First-principles data

| Crystal | Symmetry | Case | expt. | Functional | Remark | Result |
|---|---|---|---|---|---|---|
| monoclinic Nb3TaAs2P2 | Cm | under biaxial strain of -3.6% in the (001) plane, other dimensions fixed | - | HSE03+SOC | - | computed E_gap 0.00 eV |
| trigonal Sb3GaP4 | P3m1 | - | - | WC | - | computed Eg (direct) 0.821 eV |
| tetragonal InRh2Ta2 | I4/mmm | - | - | PET-OMat-S (machine-learned potential) | - | cell volume per atom 17.2 Å³ per atom |
| hexagonal Y3Ca | P-6m2 | - | - | r2SCAN meta-GGA | doubtful | basal-plane ρe-ph at room temperature 184.3 μΩ-cm; phonon-induced electrical resistivity in the c direction at room temperature 424.9 μΩ-cm; total EPC strength λ 0.409; electronic mean free path at room temperature 1.790 nm |
| Ba2AuO2Cl | R-3m | +2% biaxial strain in the (11-20) plane | - | r2SCAN meta-GGA | - | strain energy 4.036 meV atom⁻¹; average in-plane stress (tensile positive) 1.231 GPa |
| Hf5Cu | P4/mmm | - | - | MACE-MPA-0 (machine-learned potential) | - | compression modulus 113 GPa |
| AuBiTe2 | R-3m | - | - | TPSS | - | DOS within ~0.2 eV of EF 0.378 states/eV per atom; mean carrier speed at the Fermi energy 8.082 10⁵ m/s |
| L12 Ni3Cr | - | uniaxial [001] strain of -1% | - | AM05+SOC | - | net magnetic moment μ 0.54 μB/atom |
| wurtz-stannite ZnCu2SiS4 | - | uniaxial [001] strain of +0.75% | unstrained ZnCu2SiS4 (orthorhombic, wurtzite-derived, Pmn21): band gap = 2.94 eV | LMBJ | - | computed E_gap 2.12 eV |
| trigonal Pb2Cd2SSe3 | P3m1 | - | - | r2SCAN meta-GGA | - | E_form -0.60 eV atom⁻¹ |
| orthorhombic Ru5CoWTa | Immm | - | - | DFT-LDA | - | DOS within ~0.4 eV of EF 0.948 states/eV per atom; mixing enthalpy with respect to I4/mmm Ta2CoRu5 and I4/mmm W2CoRu5 -3.011 meV atom⁻¹ |
| antiperovskite Co4N | - | (111) in-plane biaxial strain of -3% | Co4N (Pm-3m): ordered moment = 1.43 μB (film, for Co, 300 K, XMCD) | AM05 | - | DOS within ~0.2 eV of EF 1.337 states/eV per atom; spin polarization near the Fermi level -70.11 %; largest local spin magnetic moment μ_spin 1.878 μ_B; strain energy 21.77 meV atom⁻¹; average in-plane stress (tensile positive) -11.91 GPa |
| orthorhombic Al3PtTaTi | Amm2 | - | - | HSE06 hybrid DFT | - | cell volume per atom 15.6 Å³ per atom |
| ZrMoZn4 | F-43m | +0.5% biaxial strain in the (111) plane | - | GGA-PBEsol | without LO-TO splitting | top zone-centre optical mode 325 1/cm |
| orthorhombic CuRbS | Cmcm | - | - | GGA-PBEsol | - | E_form -0.71 eV atom⁻¹ |
| rhombohedral Ga4CdP4Se | R3m | uniaxial [0001] strain of +0.5% | - | r2SCAN meta-GGA | - | mean strain normal to the load axis -0.101 % |
| Sc3Cu2Zn | P4/mmm | - | - | r2SCAN meta-GGA | - | cell volume per atom 17.5 Å³ per atom |
| orthorhombic Al3Sr2 | Fdd2 | - | - | r2SCAN meta-GGA | - | electrical resistivity at 300 K 142.9 μΩ-cm |
| trigonal Sn4Si3C | P3m1 | (0001) in-plane biaxial strain of +2.25% | - | r2SCAN meta-GGA | - | lowest zone-center optical phonon frequency (negative if imaginary) 47.14 1/cm |
| tetragonal InSr2BaO | P4/mmm | - | - | r2SCAN meta-GGA | - | DOS within ~0.4 eV of EF 0.641 states/eV per atom |
| Ca2Ag3Sn | R-3m | - | - | GGA-PBEsol | - | computed E_gap 0.00 eV |
| In2Al4Sb3As3 | P3m1 | - | - | GGA-PBEsol | - | E_form -0.16 eV atom⁻¹ |
| SnS2 | I-42d | - | - | GGA-PBEsol | - | cell volume per atom 27.4 Å³ per atom |
| orthorhombic Fe3Se | Cmcm | - | - | HSEsol | - | computed E_gap 0.00 eV |
| WMoS4 | P-6m2 | -2% uniaxial strain along [11-20] | - | GFN1-xTB (tight binding) | doubtful: it relaxed to a cell whose proportions differ from the given one's by over 8%; without LO-TO splitting | top zone-centre optical mode 450 1/cm |
| spinel SnZn2O4 | - | - | - | AM05 | - | cell volume per atom 11.6 Å³ per atom |
| Cl3F | Cmc21 | - | - | HSE06+D3 | without LO-TO splitting | top zone-centre optical mode 719 1/cm |
| tetragonal ScAsS | P4/nmm | - | - | vdW-DF3-opt2 | - | E_form -1.50 eV atom⁻¹ |
| cubic NiSiP | F-43m | - | - | HSE06 hybrid DFT | - | DOS within ~0.2 eV of EF 0.380 states/eV per atom; mean carrier speed at the Fermi energy 7.980 10⁵ m/s |
| monoclinic AuAsO2 | P2_1/m | (001) in-plane biaxial strain of +0.8% | - | GGA-PBEsol | - | total (electronic + ionic) dielectric constant 33.6 |
| cubic SnCuMgLi | F-43m | - | - | revTPSS | - | E_form -0.25 eV atom⁻¹ |
| Zn2PN3 | Cmc21 | - | - | PET-MAD-S 1.6+D3(BJ) (machine-learned potential) | - | cell volume per atom 10.3 Å³ per atom |